First-principles data

* rutile TiO2 (P42/mnm): BEEF-vdW volume 10.8 Å³ per atom [lab value: volume = 10.41 Å³/atom (diffraction)]
* CuGeAsTe (R3m): HSE12s volume 24.6 Å³ per atom
* In6WO12 (R-3), -1.5% biaxial strain in the (0001) plane: DFT-r2SCAN volume 12.1 Å³ per atom [lab value: unstrained In6WO12 (R-3): volume = 12.19 Å³/atom (diffraction)]
* TiW5Si4 (P4/mmm): BEEF-vdW volume 14.7 Å³ per atom
* BaB2SnO6 (R-3): DFT-r2SCAN volume 12.9 Å³ per atom
* In3B2NAs4 (R3m): DFT-r2SCAN volume 19.6 Å³ per atom
* Ti6PdSb2 (P-62m): optB86b-vdW volume 17.9 Å³ per atom
* Al6P5As (C222), +1.6% uniaxial strain along [010]: BEEF-vdW volume 21.4 Å³ per atom
* Ta2CdC (P63/mmc): PET-MAD-S 1.6 (machine-learned potential) volume 15.3 Å³ per atom
* GeSi2 (P-3m1), (0001) biaxial strain, ε = +0.5%: DFT-PBEsol volume 21.0 Å³ per atom
* CuAt (F-43m): HISS volume 31.1 Å³ per atom
* CdHfN2 (P3m1): DFT (LDA) volume 13.1 Å³ per atom
* MgO (P42/mnm): SCAN+rVV10 volume 12.2 Å³ per atom [lab value: MgO (Fm-3m): volume = 9.35 Å³/atom (300 K, diffraction)]
* Nb4Al3 (P6/mmm): DFT (LDA) volume 16.1 Å³ per atom
* costibite CoSbS (Pmn21): DFT-r2SCAN volume 17.0 Å³ per atom [lab value: volume = 17.15 Å³/atom (diffraction)]
* Cs2HgPbSe4 (I-4): DFT-HSE06 volume 38.1 Å³ per atom